compound & space group & system & measured & theory & remark & volume [Å³ per atom] \\
\hline
AgCu$_5$I$_6$ & Pm & -0.75% axial strain in the [010] direction & - & GFN1-xTB (tight binding) & - & 30.6 \\
rutile GeO$_2$ & - & +1.6% axial strain in the [100] direction & unstrained GeO2 (P42/mnm): volume = 9.26 Å³/atom (diffraction) & DFT (LDA) & - & 9.1 \\
Al$_8$P$_7$As & Cm & - & - & DFT-PBE & - & 21.2 \\
VS$_2$ & P$\bar{3}$m1 & - & - & PBE+D3(BJ) & - & 16.0 \\
RuNiAl$_2$ & P4/mmm & +1.6% biaxial strain parallel to (001) & - & LAK & - & 13.2 \\
In2BAs3 & P3m1 & +0.5% uniaxial strain along [0001] & - & DFT-PBEsol & - & 23.2 \\
Mn & Im-3m & - & Mn (I-43m): volume = 12.20 Å³/atom (diffraction) & PET-OMat-S (machine-learned potential) & not the ground state & 11.3 \\
Mg4GeSiO8 & P3m1 & - & - & DFT-r2SCAN & - & 10.7 \\